Rb2PdH2 [No. 139] | PBEsol (remark: doubtful) | static dielectric constant ε0 10
KHO [No. 4] | PBEsol (remark: doubtful: it relaxed to a cell whose proportions differ from the given one's by over 8%) | static dielectric constant ε0 9
LaAgOSe [No. 129], uniaxially strained by -2% along [001] | r2SCAN+D3(BJ)-ATM | static dielectric constant ε0 20
Au3VS2Te2 [No. 35] | PBEsol (remark: doubtful) | static dielectric constant ε0 13
cubic BaZrO3 [Pm-3m], -2% uniaxial strain along [001] | PBEsol | static dielectric constant ε0 102; vs expt.: unstrained BaZrO3 (cubic perovskite, Pm-3m): static permittivity 40 (ceramic, 10 K, dielectric spectroscopy)
Li2LaAlO4 [No. 121], (110) in-plane biaxial strain of +0.8% | PBEsol | static dielectric constant ε0 15
ordered Mg0.5Cd0.25Zn0.25Se0.75S0.25 [No. 38] | PBEsol | static dielectric constant ε0 9
Ca4ScGa5O13 [No. 82] | r²SCAN (remark: doubtful: the cells may differ in a second way, such as a distortion that only some of them made, so their differences needn't come from the stated change) | static dielectric constant ε0 8
ordered Rb0.5K0.5PF4 [No. 5], in the RbKAs2F8 lattice | r²SCAN | static dielectric constant ε0 9
strontium hexafluoroplumbate(IV) [No. 149] | PBEsol | static dielectric constant ε0 6
SrAg2Se2 [No. 139] | N12 (remark: doubtful) | static dielectric constant ε0 31
SrMgO2 [No. 129] | AM05 | static dielectric constant ε0 23
RbMgAuTe2 [No. 67] | r²SCAN | static dielectric constant ε0 11
ZnInGaSe3Te [No. 1] | r²SCAN | static dielectric constant ε0 10
Ca4Po3Te [No. 221], ε_biax = +3.6% in the (001) plane, all other strains zero | PBEsol | static dielectric constant ε0 16
Ba2Zn2OSe2F2 [No. 139] | r²SCAN | static dielectric constant ε0 24
Na2HgSiSSe3 [No. 8] | PBEsol (remark: doubtful) | static dielectric constant ε0 12
Be2Si2N3Sb [No. 5] | r²SCAN | static dielectric constant ε0 10
calcium zinc oxysulfide [No. 186] | r2SCAN+D3(BJ) | static dielectric constant ε0 10
AgVF6 [No. 12], uniaxially strained by +1% along [010] | PBEsol (remark: doubtful) | static dielectric constant ε0 8
Rb4CdP2 [R-3m] | PBEsol (remark: doubtful) | static dielectric constant ε0 9
NaAlTe2 [C2] | r²SCAN | static dielectric constant ε0 5
NaAgO2 [No. 15] | r2SCAN+D3(BJ) | static dielectric constant ε0 7
K2LiGaF6 [No. 225] | PBEsol | static dielectric constant ε0 8
TlSeS [No. 14] | r²SCAN | static dielectric constant ε0 17
Bi3SbIn4O12 [No. 6] | r²SCAN | static dielectric constant ε0 38
B2CO [No. 122], at 2.5 GPa | PBEsol | static dielectric constant ε0 12
ordered RbCuS0.5Se0.5 [No. 38], in the Cs2Cu2SSe lattice | r²SCAN | static dielectric constant ε0 9
AlIn3SnO8 [No. 8] | PBEsol | static dielectric constant ε0 10
CsMgInBr2Cl4 [C2] | r²SCAN | static dielectric constant ε0 6
Mg2CdZnTe4 [Pmm2], +1.12% shear strain between [010] and [100] | PBEsol | static dielectric constant ε0 10
ordered BaS0.2Se0.8 [No. 71], uniaxially strained by +1.6% along [010] | r²SCAN | static dielectric constant ε0 13